Calculated properties

formula & space group & case & theory & remark & ionization potential (IP) [eV] & experiment \\
\hline
GaAl$_{2}$As$_{3}$ (gallium aluminum arsenide) & P3m1 & (11$\bar{2}$0)-oriented surface, slab thickness = 8.0 Å & r2SCAN+D4 & - & 5.51 & - \\
zinc-blende Si$_{0.5}$Ge$_{0.5}$ (110) & - & hydrogen-terminated film, 7.9 Å thick & DFT-PBEsol & - & 4.56 & - \\
rhombohedral boron nitride & - & atomically thin sheet, layer number N = 1 & DFT (r2SCAN) & - & 6.06 & - \\
ScGe2SbS5 & P3m1 & sheet, 1 layer & DFT (LDA) & doubtful & 5.44 & - \\
Sc$_{2}$Sb$_{2}$SeTe$_{5}$ & Cm & atomically thin sheet, N = 2 layers & DFT-PBEsol & doubtful: the k-points may have missed a band edge, or a crossing of bands & 4.97 & - \\
Cs$_{2}$Se$_{3}$ (cesium selenide) & Cmc2$_{1}$ & (100)-oriented surface, slab thickness = 12.2 Å & PW91 & - & 4.47 & - \\
zinc germanate (Zn$_{2}$GeO$_{4}$) & I$\bar{4}$2d & (110)-oriented surface, slab thickness = 10.1 Å & HSE06@PBE & - & 9.29 & - \\
bismuth antimonide (BiSb) & R3m & (11$\bar{2}$0)-oriented surface, slab thickness = 8.9 Å & DFT-PBE & - & 4.22 & - \\
Ga$_{2}$AlP$_{3}$ (gallium aluminum phosphide) & Imm2 & (010)-oriented surface, slab thickness = 5.8 Å & MS2 & - & 5.77 & - \\
Hg$_{2}$AsI (11$\bar{2}$0) & R3m & slab thickness = 4.4 Å & DFT (LDA) & - & 5.81 & - \\
Sc$_{2}$GaN$_{3}$ (scandium gallium nitride) & I4/mmm & (001)-oriented surface, slab thickness = 13.2 Å & DFT-PBEsol & - & 3.51 & - \\
Al$_{3}$As$_{2}$Sb (100) & Imm2 & slab thickness = 6.2 Å & DFT-PBE & - & 5.05 & - \\
altaite (lead telluride) & - & (110)-oriented surface, slab thickness = 11.4 Å & revPBE & - & 4.42 & PbTe (Fm-3m): ionisation energy 5 eV (photoemission threshold) \\
ordered Ge$_{0.75}$Si$_{0.25}$ (10$\bar{1}$0) & P6$_{3}$mc & hydrogen-terminated film, 13.7 Å thick & DFT-PBEsol & - & 4.31 & - \\
BiLiCl$_{2}$Br$_{2}$ & Cmmm & atomically thin sheet, layer number N = 1 & PBE0@PBE & - & 7.66 & - \\
GaBP$_{2}$ (11$\bar{2}$0) & P3m1 & slab thickness = 7.0 Å & SCAN & - & 5.41 & - \\
BeF2 & P6222 & (10-11) surface, 13.3 Å film & DFT (r2SCAN) & - & 9.34 & - \\
AlFeP2S6 & - & 2D slab & LAK & - & 4.27 & - \\
Al3In2GaTe3Se3 & - & sheet & DFT (LDA) & doubtful & 5.68 & - \\
ordered ZrSe$_{1.5}$S$_{0.5}$ & Cm & atomically thin sheet, N = 2 layers & revTPSS & doubtful & 5.73 & - \\
MoSSe & Pm & atomically thin sheet, layer number N = 1 & PBE+D3(BJ) & doubtful & 6.01 & - \\
cubic zinc telluride (110) & - & slab thickness = 10.6 Å & DFT-PBE & - & 5.02 & ionisation energy 5.76 eV ((110) face) \\
wurtzite GaN & P63mc & (11-20) surface, 11.1 Å film & DFT-PBEsol & - & 5.94 & GaN (P63mc): ionisation energy 7.5 eV (p-type; sum of electron affinity and band gap) \\
In2PAs & R3m & (11-20) surface, 10.6 Å film & DFT-PBEsol & - & 5.01 & - \\
Ga$_{4}$InAlP$_{4}$As$_{2}$ (010) & Cm & slab thickness = 5.9 Å & HSE06@PBE & - & 5.60 & - \\
InGa$_{2}$Al$_{2}$Sb$_{5}$ (indium gallium aluminum antimonide) & Imm2 & (100)-oriented surface, slab thickness = 6.7 Å & DFT-PBE & - & 4.76 & - \\
ordered Sn$_{0.5}$Ge$_{0.5}$ (110) & F$\bar{4}$3m & hydrogen-terminated film, 8.8 Å thick & DFT-PBE & - & 4.55 & - \\
ordered SnS$_{1.5}$Se$_{0.5}$ & - & atomically thin sheet & DFT-PBEsol & - & 6.17 & - \\
cubic Ag2O & Pn-3m & (111) surface, 8.3 Å film & DFT (r2SCAN) & - & 5.17 & - \\
MgSn$_{5}$O$_{6}$ (magnesium tin oxide) & Pm & atomically thin sheet, N = 2 layers & DFT (LDA) & doubtful & 4.50 & - \\
ZrHf$_{2}$S$_{4}$Se$_{2}$ & C2/m & atomically thin sheet, N = 2 layers & HSE06@PBE & - & 6.46 & - \\
hafnium oxide (HfO$_{2}$) & - & film, in (001) orientation,, ~8 Å thick, outermost Hf replaced by Ta & DFT-PBEsol & - & 3.38 & - \\